First-principles data

compound  symmetry  case  functional  remark  result  observed
orthorhombic gallium aluminum arsenide (Ga₃AlAs₄)  Amm2  -  HSE06  -  calculated E_gap 1.51 eV  Ga0.75Al0.25As (alloy, F-43m): band gap 1.81 eV (film, 300 K, direct, reflectivity)
rhombohedral sodium ruthenium fluoride (NaRuF₆)  R3̄  -0.5% isotropic strain within the (0001) plane  r²SCAN  -  cell length a 5.205 Å; unit-cell edge length c 14.78 Å; ρ_calc 3.420 g/cc; average nearest-neighbor distance ⟨dNN⟩ 1.919 Å; shortest Ru nearest-neighbour distance 1.867 Å; d_max from Ru to its first coordination shell 1.867 Å  unstrained NaRuF6 (R-3): a = 5.31, c = 14.77 Å (powder XRD)
tetragonal hafnium titanium tantalum nitride (HfTiTaN₃)  I4mm  -  r2SCAN+SOC  -  DOS near EF (about ±0.2 eV) 0.331 states/eV per atom  -
rhombohedral Ag₂SnGeBr₆  R3  -1.5% uniaxial strain parallel to [0001]  DD-r2SCANH  -  calculated smallest direct gap 4.488 eV  -
rhombohedral potassium thallium oxide (KTlO₂)  R3̄m  -  QSGW  -  calculated smallest direct gap 3.092 eV  -
monoclinic lead zirconate titanate 50/50 (Pb₂ZrTiO₆)  Cm  -1.5% isotropic strain within the (010) plane  HSE06  without LO-TO splitting  highest-frequency Γ mode without LO–TO splitting 763 cm-1  -
Sc2ZnO4  R3m  -  r2SCAN+D3(BJ)  -  volume per atom 12.1 Å³ per atom  -
AgAuIn2  Amm2  on the lattice of AgZnIn2  r2SCAN+SOC  doubtful  average Fermi velocity 11.58 10⁵ m/s  -